Calculated properties

Crystal & Space group & System & Functional & Remark & Result & experimental value \\
\hline
IrPtAgAl & P4mm & - & WC & - & density of states within about 0.2 eV of the Fermi level 0.668 states/eV per atom; mean Fermi velocity 4.640 10⁵ m/s & - \\
tetragonal Mo2Co2Ni & No. 139 & biaxially strained by +0.75% in the (110) plane & PBEsol & - & volume 12.4 Å³/atom & - \\
cubic Cs2TlFeF6 & No. 225 & - & PBE & - & lattice constant a 9.375 Å; density 5.159 g/cm³; mean distance to the nearest neighbour 2.321 Å & a = 9.222 Å (cubic elpasolite) \\
triclinic ordered Al0.5Ga0.5As & No. 1 & - & GFN1-xTB (tight binding) & - & volume 22.8 Å³/atom & - \\
Sn2Si4CGe5 & Cm & at 6 GPa & PBE & - & volume 20.5 Å³/atom & - \\
NaLiClBr & R3m & -2.25% uniaxial strain along [0001] & PET-MAD-S 1.6 (machine-learned potential) & - & volume 21.1 Å³/atom & - \\
monoclinic ordered Hf0.75Zr0.25O2 & No. 15 & - & SevenNet-l3i5 (machine-learned potential) & - & formation energy -3.45 eV/atom & - \\
rhombohedral ordered ZnS0.5Te0.5 & No. 160 & biaxially strained by +1.6% in the (0001) plane & HSE06@PBE & - & computed smallest direct gap 1.163 eV & - \\
monoclinic Mo2Re2ZnAl & No. 8 & biaxially strained by +1.2% in the (100) plane & revPBE & - & density of states within about 0.2 eV of the Fermi level 0.575 states/eV per atom & - \\
alpha-quartz SiO2 & P3221 & -3% uniaxial strain along [1-100] & Tersoff (force field) & - & volume 13.6 Å³/atom & unstrained SiO2 (P3121): volume = 12.56 Å³/atom (diffraction) \\
RuPtGeSi & P21 & -2.25% biaxial strain in the (010) plane & PBE & - & energy relative to the unstrained cell 10.59 meV/atom; mean in-plane stress, positive in tension -5.077 GPa & - \\
trigonal ordered Ta0.5Nb0.5P & No. 156 & - & LDA (VWN) & doubtful & density of states within about 0.2 eV of the Fermi level 0.408 states/eV per atom & - \\
rhombohedral Cs4InNbBr12 & No. 166 & - & PET-MAD-S 1.6 (machine-learned potential) & - & lowest optical phonon at the zone centre (negative if imaginary) 15.20 cm⁻¹ & - \\
orthorhombic La2ZrTiO7 & No. 36 & uniaxial [100] strain of -1% & MACE-MPA-0 (machine-learned potential) & - & volume 14.1 Å³/atom & - \\
Sn2CO6 & C222 & - & PBE & doubtful: it includes the strain energy of another functional's geometry & formation energy -0.95 eV/atom & - \\
TaTiSiGe & Pm & - & SevenNet-0 (machine-learned potential) & - & lowest optical phonon at the zone centre (negative if imaginary) 74.01 cm⁻¹ & - \\
tetragonal SiZr2TiO8 & No. 115 & - & PBE & - & computed smallest direct gap 1.980 eV & - \\
orthorhombic CdSSe4 & No. 31 & uniaxial [100] strain of +1.6%, laterally clamped & r2SCAN+D3(BJ) & - & hole mass (harmonic mean over directions) 0.548 m_e; energy relative to the unstrained cell 1.220 meV/atom; uniaxial stress, positive in tension 0.893 GPa & - \\
rhombohedral Mg2GeSiO6 & No. 146 & ordering with R3 symmetry, 75% of pairs unlike & rigid-ion Morse (force field) & - & volume 9.5 Å³/atom & - \\
rhombohedral CaRu2HfO6 & No. 155 & - & SevenNet-l3i5 (machine-learned potential) & - & volume 11.4 Å³/atom & - \\
hexagonal WMoS2Te2 & No. 187 & uniaxial [1-100] strain of -4.5%, laterally clamped & rVV10 & without LO-TO splitting & highest zone-center phonon frequency 396 cm-1 & - \\
monoclinic Li3MnFe2O6 & No. 12 & - & r2SCAN & - & net magnetic moment 0.00 μB/atom & - \\
rhombohedral ordered In0.8Al0.2P & No. 160 & - & GFN1-xTB (tight binding) & - & volume 25.4 Å³/atom & - \\
monoclinic Sc2AlGaO6 & No. 8 & at a pressure of 12 GPa & PBEsol & - & longest distance from Sc to its first shell of neighbours 2.177 Å; change in volume -6.658 % & - \\
InSc3AlN5 & Cm & - & LDA & - & computed band gap 1.07 eV & - \\
tetragonal Ti2NbC2N & No. 107 & - & PBEsol & - & volume 10.1 Å³/atom & - \\
wurtzite cadmium selenide & - & - & mBJ & - & mean electron effective mass 0.17 m_e & electron mass = 0.13 m_e (at Γ) \\
trigonal InAu2Sb3 & No. 156 & - & PET-OMAD-S (machine-learned potential) & without LO-TO splitting & highest zone-center phonon frequency 168 cm-1 & - \\
TlI (thallium(I) iodide) & - & freestanding sheet, ε_biax = +4.5% in plane & PBE & - & electron affinity 2.70 eV & - \\
cubic HfMoSi & No. 216 & cell parameters taken from HfCoSi & r2SCAN+rVV10 & - & mean Fermi velocity 2.818 10⁵ m/s & - \\
monoclinic Sc2TiSiO7 & No. 8 & uniaxial [100] strain of +0.5% & PBEsol & doubtful & hole mass (harmonic mean over directions) 4.913 m_e & - \\
trigonal HfZrTaN3 & No. 156 & - & SevenNet-0 (machine-learned potential) & - & lowest optical phonon at the zone centre (negative if imaginary) 58.02 cm⁻¹ & - \\